Calculated properties

Compound & Space group & System & observed & Method & Remark & Result \\
\hline
NiCu4 & I4/mmm & - & - & r²SCAN & - & electronic DOS in a window of about ±0.2 eV centered on the Fermi energy 0.473 states/eV per atom \\
SrScAgSSe2 & Cmcm & (110) surface, 11.5 Å film & - & HISS & - & IP 5.64 eV \\
tetragonal Y$_5$RuIr$_4$ intermetallic & P4/mmm, tetragonal & - & - & r²SCAN & - & volume per atom 19.8 A^3/atom \\
orthorhombic Mg$_4$La$_2$AuAg intermetallic & Amm2, orthorhombic & (110) surface plane, slab thickness = 8.0 Å & - & PET-OMAD-S (machine-learned potential) & - & surface energy 0.95 J/m² \\
hexagonal cobalt gallium germanide Co$_3$GaGe$_2$ & P6/mmm, hexagonal & neutral missing germanium atom (v$_{Ge}$), 36-atom supercell, elemental reference states & - & GGA-PBEsol & - & formation energy E$_f$ 3.22 eV \\
tetragonal Fe$_2$Pt$_5$Ni$_3$ intermetallic & P4/mmm, tetragonal & iridium-for-platinum substitution (Ir$_{Pt}$) (site 2 of 3), dopant: Ir, 10% & - & r²SCAN+rVV10 & - & electronic DOS in a window of about ±0.4 eV centered on the Fermi energy 0.888 states/eV per atom; electron spin polarization in an energy window around E$_F$ -53.61 %; net spin magnetic moment per cell 22.37 Bohr magnetons; largest local magnetic moment (spin contribution) 3.287 Bohr magnetons \\
monoclinic Sc$_4$GeCBi & P2$_1$/m, monoclinic & neutral native germanium interstitial (Ge$_{i}$), 28-atom supercell, elemental reference states & - & rev-vdW-DF2 & doubtful: it includes the strain energy of another functional's geometry & formation energy E$_f$ 0.78 eV \\
tetragonal VNi$_2$Ga intermetallic & P4/mmm, tetragonal & (110) surface plane, slab thickness = 5.6 Å & - & GAM & - & E$_{vac}$ − E$_F$ 4.31 eV \\
HfV2P & Cmcm & (100) surface, 8.3 Å film & - & r²SCAN & - & average nearest-neighbor distance 2.438 Å; geometric slab thickness excluding atomic radii 6.932 Å; closest atom–atom distance 2.373 Å \\
monoclinic sodium beryllium zinc phosphide NaBe$_2$Zn$_2$P$_3$ & C2/m, monoclinic & - & - & MACE-MPA-0 (machine-learned potential) & - & volume per atom 16.8 A^3/atom \\
TaPt2 & Immm & - & - & r²SCAN & - & a 2.827 Å; b-axis length 3.928 Å; unit-cell parameter c 8.532 Å; calculated density 20.02 g cm⁻³; average nearest-neighbor distance 2.792 Å; closest atom–atom distance 2.791 Å \\
SrGaAlSe4 & P4/nbm & (101) surface, 7.2 Å film & - & HSE & - & surface energy 0.57 J/m² \\
cubic MgTaCu$_4$ intermetallic & F$\bar{4}$3m, cubic & - & - & r²SCAN & - & volume per atom 13.6 A^3/atom \\
rhombohedral LaTlSSe (11$\bar{2}$0) & R3m, rhombohedral & slab thickness = 10.7 Å & - & N12-SX & - & computed min. direct gap 2.442 eV \\
triclinic S$_4$O$_{15}$I$_2$ & P1, triclinic & selenium-for-iodine substitution (Se$_{I}$) (site 1 of 2), dopant: Se, 16.7% & - & PBE0-1/3 & - & computed E$_{gap}$ (HOMO-LUMO) 3.719 eV; net spin magnetic moment per cell 1 Bohr magnetons \\
triclinic Ga$_4$Al$_4$P$_7$As & P1, triclinic & neutral hydrogen interstitial (H$_{i}$), 32-atom supercell & - & N12 & - & computed widest gap in the density of states around E$_F$ 1.161 eV; computed E$_{gap}$ (HOMO-LUMO) 0.000 eV \\
orthorhombic CaVO$_3$ & - & sodium-for-vanadium substitution (Na$_{V}$), on 1 of 8 sublattice sites & - & HSE & doubtful: the cell isn't fully relaxed & electronic DOS in a window of about ±0.4 eV centered on the Fermi energy 0.083 states/eV per atom \\
hexagonal PdNi$_5$ intermetallic & P$\bar{6}$m2, hexagonal & (11$\bar{2}$0) surface plane, slab thickness = 6.3 Å & - & HSE & - & electronic DOS in a window of about ±0.2 eV centered on the Fermi energy 0.182 states/eV per atom; electron spin polarization in an energy window around E$_F$ -2.63 %; largest local magnetic moment (spin contribution) 1.199 Bohr magnetons \\
orthorhombic ZrInSn intermetallic & Cmcm, orthorhombic & (001) surface plane, slab thickness = 8.3 Å & - & HSEsol & - & electronic DOS in a window of about ±0.2 eV centered on the Fermi energy 0.599 states/eV per atom \\
tetragonal HfZr$_{12}$Zn$_3$ intermetallic & P4/mmm, tetragonal & neutral hafnium antisite on the zirconium site (Hf$_{Zr}$) (site 1 of 5), 32-atom supercell, elemental reference states & - & r²SCAN+rVV10 & - & formation energy E$_f$ -0.02 eV \\
hexagonal manganese germanide Mn$_3$Ge & P6$_3$/mmc, hexagonal & - & ordered moment 2.5 μB (for Mn, roughly, at 100 K, by neutron diffraction, on a powder) & r²SCAN & - & electronic DOS in a window of about ±0.4 eV centered on the Fermi energy 0.706 states/eV per atom; electron spin polarization in an energy window around E$_F$ -28.87 %; largest local magnetic moment (spin contribution) 3.566 Bohr magnetons \\
KAlS2 & C2/c & neutral K vacancy, 32-atom cell, from the pure elements & - & vdW-DF2 & doubtful: it includes the strain energy of another functional's geometry & formation energy E$_f$ 3.89 eV \\
tetragonal calcium copper nickel arsenide Ca$_2$Cu$_3$NiAs$_4$ & P$\bar{4}$m2, tetragonal & neutral missing copper atom (v$_{Cu}$) (5-fold site), 30-atom supercell & - & PBEsol+DMFT & - & highest long-lived on-site d-electron moment in the paramagnetic (PM) phase 0.163 Bohr magnetons; max. d-shell μ$_{inst}$ 0.993 Bohr magnetons \\
rhombohedral SrAu$_2$Cu intermetallic & R$\bar{3}$m, rhombohedral & (11$\bar{2}$0) surface plane, slab thickness = 11.1 Å & - & MS-PBEl & doubtful: it includes the strain energy of another functional's geometry & surface energy 0.79 J/m² \\
monoclinic nickel vanadium sulfide NiV$_2$S$_4$ (001) & C2/m, monoclinic & slab thickness = 10.4 Å & - & HSEsol & - & E$_{vac}$ − E$_F$ 5.34 eV \\
cubic cobalt platinum telluride Co$_2$PtTe$_4$ & Fd$\bar{3}$m, cubic & neutral missing platinum atom (v$_{Pt}$), 28-atom supercell, elemental reference states & - & OFR2 & doubtful: it includes the strain energy of another functional's geometry & formation energy E$_f$ 0.62 eV \\
hexagonal Zr$_3$Rh$_2$AuAl$_3$ intermetallic & P$\bar{6}$2m, hexagonal & (10$\bar{1}$0) surface plane, slab thickness = 12.5 Å & - & MS-B86bl & - & E$_{vac}$ − E$_F$ 3.76 eV \\
2H-YCuO$_2$ & P6$_3$/mmc, hexagonal & silicon-for-copper substitution (Si$_{Cu}$), on 1 of 8 sublattice sites & - & HSE & - & a 3.551 Å; unit-cell parameter c 11.15 Å; average bond length at the dopant site (2 nearest neighbors) 1.662 Å; per-atom volume change ΔV/V$_0$ -0.595 % \\
strontium thorium bromide SrThBr$_6$ & - & two-dimensional (2D) nanosheet & - & HISS & - & computed widest gap in the density of states around E$_F$ 4.444 eV; computed E$_{gap}$ (HOMO-LUMO) 4.444 eV \\
PtNiAl2 & Fm-3m & (110) surface, 8.4 Å film & - & GGA-PBEsol & - & surface energy 1.47 J/m² \\
Fr2PtCl6 & Fm-3m & Se substituting for Cl, 1 in 24 & - & r²SCAN & - & computed widest gap in the density of states around E$_F$ 0.888 eV; computed E$_{gap}$ (HOMO-LUMO) 0.000 eV \\
elemental silicon-III (110) & - & H-passivated thin film, t = 7.0 Å & - & r²SCAN & - & IP 4.82 eV \\